Computed values

EuZn7Ni8(CN)32 (C2) / r2SCAN (remark: the magnetic order is undecided) / total magnetic moment per atom 0.09 μB per atom
BiInSn6Te8 (bismuth indium tin telluride) (Pm) / r2SCAN / G 19 GPa / E 46 GPa
BaMgH3Cl (Pnma) / r²SCAN0 / computed band gap 5.08 eV
Cs2TeCl2F4 (C2/c) / HSE06 / computed band gap 4.52 eV
Li19Zr9CN17 (Cm) / r2SCAN / calculated density 4.34 g/cm³ / cohesive energy per atom 4.90 eV atom⁻¹
Al2SiO (R-3m), (01-15) surface / r2SCAN (remark: perhaps lowered by a distortion) / surface energy 1.20 J m-2
TaCrMnSi6 (tantalum chromium manganese silicide) (I4mm) / r2SCAN / total magnetic moment per atom 0.00 μB per atom
Be2SiS4 (I-4), Li on Be's site / the study of a defect (r²SCAN+rVV10, against HSE06's band edges, with one trapped carrier's self-interaction removed) / ΔHf of the defect at EF = E_VBM + Eg/2 in its most favorable growth limit 0.19 eV
CoGa2 (P4/mmm), (100) surface / PET-MAD, on structures that it relaxed and DFT didn't (remark: on (100), with the saddle 0.09 eV below the gas) / dissociative adsorption barrier of gas-phase H2 (MLIP, on MLIP-relaxed structures) 0.00 eV
Li3Cd2SbO6 (Fddd), interstitial hydrogen (H_i) / a hydrogen-like model (on r²SCAN's band mass) (remark: a hydrogen-like estimate) / DD-RSH-CAM donor level of Hi below the conduction band minimum 0.01 eV / deepest defect level from the nearest band edge (DD-RSH-CAM) 0.01 eV
KTiW3Si8N16 (P63/mmc) / r2SCAN / formation energy -1.16 eV atom⁻¹
K3C6O2N8H (C2/c) / r2SCAN / volume 12.6 Å^3/atom
YIrO3 (yttrium iridium oxide) (Pnma) / HSE06 / total magnetic moment per atom 0.00 μB per atom
RbIr2B2 (I4/mmm) / r²SCAN+rVV10 / calculated density 8.61 g/cm³ / decomposition energy ΔEd (compound minus competing phases) -48 meV atom⁻¹ / cohesive energy per atom 5.99 eV atom⁻¹ / total density of states (TDOS) at EF 0.24 per eV per atom
Ca2ThN2 (calcium thorium nitride) (R-3m) / r²SCAN+rVV10 / calculated density 5.38 g/cm³ / decomposition energy ΔEd (compound minus competing phases) 64 meV atom⁻¹ / cohesive energy per atom 5.37 eV atom⁻¹ / total density of states (TDOS) at EF 0.43 per eV per atom
LiNbO3-type ZnSnO3 (11-20) surface / r2SCAN / ionization potential (IP) 7.21 eV
Os2SbP7 (P1), (211) surface / r²SCAN+rVV10 / surface energy 0.97 J m-2
Si8O17 (Cmm2) / r2SCAN / volume 18.0 Å^3/atom
CdZn4S5 (cadmium zinc sulfide) (I-4) / an optimally tuned hybrid with spin-orbit coupling / computed band gap 3.64 eV [experiment: CdZn4S5 (alloy, F-43m): band gap 3.25 eV (film, 190 nm, optical absorption)]
Zr5Ge3O (P63/mcm), (10-12) surface / PBEsol / work function Φ 3.83 eV
Nb13O33 (C2) / r2SCAN / volume 13.9 Å^3/atom
Gd10Lu3Sc3O24 (gadolinium lutetium scandium oxide) (R-3) / r2SCAN / volume 14.7 Å^3/atom
Mo3ON (0001) surface (P-3m1) / r2SCAN (remark: perhaps lowered by a distortion) / surface energy 3.96 J m-2
BeZnAl2As2Te2 (P-421m) / r2SCAN / G 38 GPa / E 95 GPa